compound & space group & case & theory & volume [Å³/atom] & expt. \\
\hline
CdZnSn2O6 & R3, #146 & - & SevenNet-0 (machine-learned potential) & 12.7 & - \\
Li2MnSiO4 & Fmm2 & - & PET-OMat-S (machine-learned potential) & 10.8 & Li2MnSiO4 (Pmn21): volume 10.52 Å³/atom (295 K, diffraction) \\
ZnSiN2 & R-3m, #166 & - & optB88-vdW & 8.9 & - \\
W2MoSi6 & C222, #21 & P = 10 GPa & PBEsol & 12.8 & - \\
Li2MgIn & Fm-3m, #225 & - & PET-OMat-S (machine-learned potential) & 18.9 & - \\
Al4GeSiS10 & Pmn2_1, #31 & - & PET-OMat-S (machine-learned potential) & 21.9 & - \\
brannerite CdV2O6 & - & (010) biaxial strain, ε = +2% & AM05 & 12.1 & unstrained CdV2O6 (C2/m): volume 12.01 Å³/atom (diffraction) \\
TlHg3 & Pm-3m, #221 & - & r2SCAN & 27.5 & volume 24.72 Å³/atom (diffraction) \\
K2AgAsI6 & Fm-3m, #225 & P = 2 GPa & MACE-MPA-0 (machine-learned potential) & 37.2 & - \\
Ni3Ag3Sn2 & Pm, #6 & ε_[100] = +1.6%, uniaxial & PBEsol & 15.5 & - \\
RuCoNiAl6 & P3m1, #156 & - & MACE-MPA-0 (machine-learned potential) & 15.7 & - \\
Te5Se7 & P1, #1 & (001) biaxial strain, ε = +1% & r²SCAN+D3(BJ) & 30.2 & - \\